Computed values

At the r2SCAN level, yttrium-site calcium in Y₂IrNi [#225] (1 in 16) shows an electronic density of states near the Fermi level (within about 0.4 eV) of 0.509 states/eV per atom.
At the r2SCAN+D3(BJ) level, Cd₄ZnS₄Te [#160] shows an atomic volume of 25.5 Å³ per atom.
At the TASK level, germanium-site bismuth in a sheet of Ge₂AlTaO₆ (1 in 6) (remark: doubtful) shows an E_vac − E_VBM of 3.54 eV.
At the GLLB-SC level, Hg₂Zn₄SSe₅ [#8] shows a calculated band-gap energy of 1.03 eV.
At the r2SCAN+rVV10 level, the (100) face of SrMg₂Sn₂ [#129] (4.7 Å film) shows a specific surface energy of 0.72 J m⁻².
According to HISS, Cs₅F₄Cl [#12] has a calculated Eg^dir of 7.136 eV.
According to r2SCAN, Ga₃AlN₂As₂ [#1] has an atomic volume of 16.4 Å³ per atom.
At the PBEsol level, Sc4ZrPd5 [P4/mmm] shows an electronic density of states near the Fermi level (within about 0.4 eV) of 0.782 states/eV per atom.
According to HSE06, HfNiGa [#189] has an electronic density of states near the Fermi level (within about 0.2 eV) of 0.198 states/eV per atom.
At the SOGGA level, a neutral vacancy on the platinum sublattice in FePtNi₂ [#139] (32-atom cell, from the pure elements) (remark: doubtful: it includes the strain energy of another functional's geometry) shows an energy of formation of 2.58 eV.
At the r2SCAN level, antimony-site arsenic in Nb₅Ge₂Sb [#69] (1 in 4) shows a substitutional energy of -0.77 eV.
According to PBEsol, VIrCuGa [#216] has an atomic volume of 13.2 Å³ per atom.
According to PBEsol, Y₂Rh₂Zn [#71] has an electronic density of states near the Fermi level (within about 0.4 eV) of 0.535 states/eV per atom, a Voigt–Reuss–Hill shear modulus of 38.07 GPa, a VRH-averaged elastic modulus E of 103.0 GPa and a Poisson's ratio νH in the Hill approximation of 0.352.
At the PBEsol level, In4Sn4BiSb3 [P-43m] shows a formation energy of 0.12 eV atom⁻¹.
At the r2SCAN+SOC level, the (110) face of RbK₂P [#225] (11.2 Å film) shows an E_vac − E_VBM of 2.39 eV.
According to PBEsol+SOC, neutral bismuth on the tin site in CuSnBi [#216] (24-atom cell, from the pure elements) (remark: doubtful: it includes the strain energy of another functional's geometry) has an energy of formation of 0.30 eV.
At the PBEsol level, La₆AgAu₃ [#38] shows an atomic volume of 27.0 Å³ per atom.
According to PBEsol, cubic Laves phase NbCo₂ has a real part of the complex refractive index at 589 nm of 2.859 and a real part of the complex refractive index at 193 nm of 0.976.
At the HSE03 level, the (100) face of trinickel silicide [#139] (8.7 Å film) shows an electron work function of 4.67 eV.
According to r2SCAN+D3(BJ)-ATM, indium-site gallium in double perovskite Ca₂OsInO₆ (1 in 4) (remark: not the ground state) has a calculated width of the largest electronic gap close to EF of 0.838 eV and a calculated energy gap between occupied and unoccupied states of 0.838 eV.
According to LDA, the (111) face of L12 PtCu₃ (4.2 Å film) (remark: doubtful: it includes the strain energy of another functional's geometry) has a specific surface energy of 1.93 J m⁻².
According to r2SCAN+D3(BJ)-ATM, neutral zirconium on the barium site in Ba₂ZrTiO₆ [#225] (30-atom cell) (remark: doubtful: the moment doesn't fit the electron count, so bands are partly filled on this k-mesh) has a calculated width of the largest electronic gap close to EF of 2.979 eV and a calculated energy gap between occupied and unoccupied states of 0.000 eV. In experiments on undoped Ba2ZrTiO6 (alloy, Pm-3m), the band gap is 3.3 eV (diffuse reflectance).
According to PBEsol, CaRh₂GeP [#107] has a stiffness matrix element C33 of 183.6 GPa, a stiffness matrix element C44 of 66.88 GPa, a Poisson's ratio νH in the Hill approximation of 0.276, a longitudinal sound speed in the polycrystalline material of 5.580 km s⁻¹, a polycrystalline transverse sound velocity of 3.106 km s⁻¹ and a Debye characteristic temperature from elastic data of 405.0 K.
At the HSE06 level, Ni substituting for Pd (site 3 of 3) in vysotskite (PdS) [P42/m] (1 in 16) shows a calculated width of the largest electronic gap close to EF of 0.882 eV and a calculated energy gap between occupied and unoccupied states of 0.882 eV. Experimentally, PdS (P42/m) has a band gap of 1.6 eV (approximate, n-type).
At the rev-vdW-DF2 level, TiPdNiAl [F-43m] shows an electronic density of states near the Fermi level (within about 0.2 eV) of 0.872 states/eV per atom and an average vF of 3.052 10⁵ m/s.
At the HSE06 level, wurtzite-derived magnesium germanium nitride shows a length of lattice vector a of 5.493 angstrom, a b-axis length of 6.598 angstrom and a unit-cell parameter c of 5.163 angstrom. Experimentally, MgGeN2 (Pna21) has a = 5.494, b = 6.611, c = 5.166 Å (wurtzite-derived orthorhombic, powder, on the paper's own axes).
According to PET-MAD-S 1.6 (machine-learned potential), Ta [Im-3m] has an atomic volume of 18.1 Å³ per atom. Measurements on Ta (Im-3m) find a volume of 18.01 Å³/atom (diffraction).
At the PBEsol level, the (100) surface of LaIr2GaGe [P4/nmm] (10.5 Å film) shows an electronic density of states near the Fermi level (within about 0.2 eV) of 0.611 states/eV per atom.
At the PBEsol level, the (100) face of Sr₂TeH₂ [#139] (10.3 Å film) shows a specific surface energy of 0.98 J m⁻².
At the PBEsol+DMFT level, the (100) face of TaCo₃ [#139] (7.2 Å film) shows a maximum long-time d-shell magnetic moment in the paramagnetic phase of 1.051 μB, a largest equal-time local magnetic moment of any d shell of 1.676 μB and an effective mass enhancement of 2.118.
According to LDA, zinc-site nickel (site 1 of 2) in MgZnSe₂ [#8] (under +0.8% of biaxial strain in the (10-10) plane ({211} on the underlying cubic axes), 1 in 8) (remark: doubtful: the moment doesn't fit the electron count, so bands are partly filled on this k-mesh) has a net spin magnetization integrated over the cell of 1.764 μB and a maximum site-projected spin moment of 1.028 μB.
At the r2SCAN level, MgHgI₂ [#194] shows a formation energy of -0.96 eV atom⁻¹.